CsIn<sub>5</sub>Te<sub>8</sub> (#12) / r²SCAN+rVV10 / calculated minimum direct band gap: 0.62 eV
BSeF (#38) / HSE06 / calculated minimum direct band gap: 3.39 eV
Ni<sub>2</sub>MnO<sub>4</sub> (#65) / HSE06 / calculated minimum direct band gap: 3.41 eV / calculated density: 5.53 g/cm^3
NaAuSe (Pnma) / HSE06 / calculated minimum direct band gap: 2.62 eV / calculated band gap including spin-orbit coupling: 2.28 eV
LiSnF<sub>3</sub> (#160) / HSE06 / calculated minimum direct band gap: 5.21 eV
rubidium germanium tribromide (#33) / HSE06 / calculated minimum direct band gap: 2.83 eV
TlAsS<sub>2</sub> (#166) / HSE06 / calculated minimum direct band gap: 0.82 eV [measured: TlAsS2 (lorandite, P21/c): band gap 2.25 eV (single crystal, polarized optical spectroscopy)]
RbKPt (#216) / HSE06 / calculated minimum direct band gap: 2.44 eV